DFT results

(112̄0) GaAl₄PAs₄ surface (R3m), film 8.0 angstroms in thickness; PBEsol0; calculated smallest direct gap: 2.795 eV
Sc₂O₂Se (I4/mmm), neutral Sc-site vacancy, 45-atom simulation cell; revPBE (remark: doubtful); net spin moment of the cell: 0.164 μB; largest spin moment on one atom: 0.028 μB
Al₂Au (I4/mcm), neutral Al-site vacancy, 24-atom simulation cell, Au-rich chemical potentials; PET-OMAD-S (machine-learned potential); defect formation energy: 0.51 eV
Na₂NiO₂ (P3̄m1); PBEsol; lattice constant a: 3.068 Å; lattice constant c: 8.326 Å
Li₂ZrRh₄Bi (R3̄m); LDA; density of states within about 0.4 eV of the Fermi level: 0.338 states/eV per atom
HfZrO₄, (001) surface slab, ~8 Å thick ({101} of the parent tetragonal lattice); LDA; calculated band gap: 3.30 eV
Hf₃ZrSe₇Te, freestanding sheet; PBE; electron affinity: 5.09 eV
red HgI₂, freestanding sheet, layer number N = 1; LDA; ionization potential: 6.32 eV
(100) Cd₅Se₄Te surface (I4̄m2), film 6.7 angstroms in thickness; optB88-vdW; ionization potential: 5.49 eV
HfTiSn₂S₈ (P1), substitutional Sb impurity at the Sn site (site 2 of 2), 1 of 4 replaced; MACE-MPA-0 (machine-learned potential) (remark: doubtful: it includes the strain energy of another functional's geometry); substitution energy: 0.55 eV
BiTeI (P3m1), freestanding sheet, 3-layer-thick film; HSEsol (remark: doubtful); electron affinity: 3.88 eV
CdBeSeTe (P3m1), substitutional Sb impurity at the Te site, 1 of 9 replaced; PBE (remark: doubtful); net spin moment of the cell: 0.500 μB; largest spin moment on one atom: 0.052 μB
Hf₃TiSe₈ (P2/m), neutral Hf-site vacancy (site 3 of 3), vs. pure elements, 24 atoms/cell; SevenNet-l3i5+D3(BJ) (machine-learned potential); defect formation energy: 6.94 eV
Ag2GaSn (P-6m2), (11-20) surface, 8.1 Å film; r2SCAN; work function: 4.23 eV
BeFeCo₂ (Fm3̄m); PBEsol; volume: 9.8 Å³ per atom
Mg₆As₂BiSb (Fmm2); PBEsol; energy of formation: -0.38 eV per atom
GaSb, (110) film, about 11 Å thick, with Bi for the outermost Sb; HSE06@PBE; calculated smallest direct gap: 0.977 eV
Pd₃PtTe₄ (P3̄m1); r2SCAN; density of states within about 0.2 eV of the Fermi level: 0.462 states/eV per atom
SnSiS₂Se₂ (P1); revPBE (remark: doubtful: it includes the strain energy of another functional's geometry); energy of formation: -0.37 eV per atom
SrPbZrTiO₆ (I4̄); MACE-MPA-0 (machine-learned potential); volume: 13.5 Å³ per atom
beta-GaN; PET-MAD-S 1.6 (machine-learned potential); longitudinal speed of sound in a polycrystal: 7.415 km/s; transverse speed of sound in a polycrystal: 4.243 km/s; elastic Debye temperature: 624.1 K [experiment: GaN (P63mc): longitudinal speed of sound 7.8 km/s (from the single-crystal elastic constants), transverse speed of sound 4.444 km/s (single crystal, average of measured single-crystal elastic constants), Debye temperature 600 K (298 K)]
(112̄0) In₃P₂As surface (P3m1), film 4.2 angstroms in thickness; LDA; ionization potential: 5.44 eV
(010) In₃Al₂NAs₄ surface (R3m), film 4.0 angstroms in thickness; PBEsol; surface energy: 0.45 J/m²
Ge₄Si₃C (P3m1); PBEsol; density of states within about 0.4 eV of the Fermi level: 0.133 states/eV per atom